tetragonal palladium oxide in P4₂/mmc | PET-MAD-S 1.6+D3(BJ) (machine-learned potential) | cell volume per atom: 12.4 Å3/atom [experiment: volume = 12.23 Å³/atom (diffraction)]
Ca₃Cd₈ in Im-3m | r²SCAN | enthalpy of formation: -0.26 eV atom⁻¹
rhombohedral barium titanate, biaxially strained by +1.6% in the (10-10) plane | GGA-PBE (remark: doubtful) | hole effective mass (harmonic mean over directions): 1.488 m₀
indium monosulfide in C2/m | LDA | calculated direct band gap: 1.284 eV [experiment: InS (Pnnm): smallest direct gap = 2.44 eV (single crystal, 300 K, optical measurements)]